Crystal & Space group & System & Method & Calculated band gap [eV] & measured \\
\hline
(001) ZnMg2 surface & C2/m & film thickness 7.1 Å & PBEsol & 0.00 & - \\
rock-salt PbTe & Fm-3m & (001) surface, 12.9 Å film & HSE06@PBE & 1.42 & bulk PbTe (rock salt, Fm-3m): band gap = 0.19 eV (4 K, earlier experiment) \\
MgZnSe2 & - & (11-20) film, about 8 Å thick & PBEsol & 2.39 & - \\
(11-20) ordered Hf0.5Zr0.5Se2 surface & R-3m & film thickness 5.0 Å & rev-vdW-DF2 & 0.00 & - \\
GaAl5As6 & P31m & - & HSE06 & 2.07 & - \\
(11-20) ZnSiN2 surface & R3m & film thickness 9.2 Å & HSE06@PBE & 2.47 & - \\
cuprite-type Ag2O & - & - & HSE06 & 1.18 & band gap = 1.2 eV (300 K) \\
ordered AgIn0.5Ga0.5Te2 & I-4 & - & WC & 0.19 & AgIn0.5Ga0.5Te2 (alloy, I-42d): band gap = 1.14 eV (film, optical absorption) \\
(11-20) ordered TlCl0.5Br0.5 surface & R-3m & film thickness 6.8 Å & HSE06 & 2.64 & - \\
alpha-La2S3 & - & - & HSE06@PBE & 1.72 & La2S3 (phase not stated): band gap = 2.8 eV \\
ordered Cd2Sn0.5Si0.5O4 & F-43m & - & BLYP & 0.18 & - \\
(110) SnCs2Br2I4 surface & Imm2 & film thickness 19.8 Å & HSE06@PBE & 1.21 & SnCs2Br2I4 (alloy, Fm-3m): band gap = 1.4 eV (film, from diffuse reflectance spectra) \\
(001) TiN surface & - & film thickness 12.7 Å & PBE & 0.00 & bulk TiN (rock-salt (B1), Fm-3m): band gap = 0 eV (a metal, no gap) \\
(0001) 4H-Ag surface & P63/mmc & film thickness 7.0 Å & revPBE & 0.00 & bulk Ag (phase not stated): band gap = 0 eV (a metal, no gap) \\
wurtzite AlP & P63mc & (11-20) surface, 13.5 Å film & PBEsol & 1.67 & bulk AlP (phase not stated): band gap = 2.5 eV (indirect, at low temperature) \\
(001) β-Co surface & - & film thickness 8.7 Å & vdW-DF-cx & 0.00 & bulk Co (A1, Fm-3m): band gap = 0 eV (metallic, no gap) \\
ordered Mg0.5Cd0.5Te & P3m1 & - & HSE06@PBE & 2.10 & - \\
(11-20) AlNaSSe surface & R3m & film thickness 12.6 Å & PBE0@PBE & 3.69 & - \\
Al2LuY3O9 & P31m & - & PBEsol & 3.88 & - \\
Ga2TeSe & P3m1 & - & HSEsol & 0.87 & GaTe0.5Se0.5 (alloy, monoclinic, C2/m): band gap = 1.8 eV (nanostructure, photoluminescence) \\
Cs4As3Cl3 & Cm & - & HSE06@PBE & 1.03 & - \\
InBr & - & sheet & HSE06@PBE & 2.97 & - \\
ZrGeTe4 & Cmc21 & isolated sheet, 1-layer & GLLB-SC & 1.24 & ZrGeTe4 (Cmc21): optical gap = 0.5 eV (roughly, an indirect gap, at room temperature, from a Tauc plot, on bulk flakes) \\
(010) ordered In0.25Al0.75As surface & Cm & film thickness 6.1 Å & HSE06@PBE & 0.92 & - \\
WZnO4 & P2/c & - & PBEsol & 2.70 & - \\
(001) Ga3Fe surface & P42/mnm & film thickness 16.2 Å & PBEsol & 0.00 & - \\
Ga2TeS & - & sheet & HSE06 & 1.65 & - \\
LuGaAl2O6 & R3 & - & LDA & 4.38 & - \\
AlSc2N3 & - & (001)-oriented slab, thickness: approx. 13 Å & PBE & 0.15 & - \\
ordered GaP0.125As0.875 & Cm & - & HSE06@PBE & 1.03 & - \\
(010) ordered Sn0.5Ge0.5O2 surface & P21/c & film thickness 7.0 Å & PBE0@PBE & 3.87 & - \\
tetragonal GeS2 & I-42d & - & PBEsol & 2.31 & GeS2 (amorphous): optical gap = 3.07 eV \\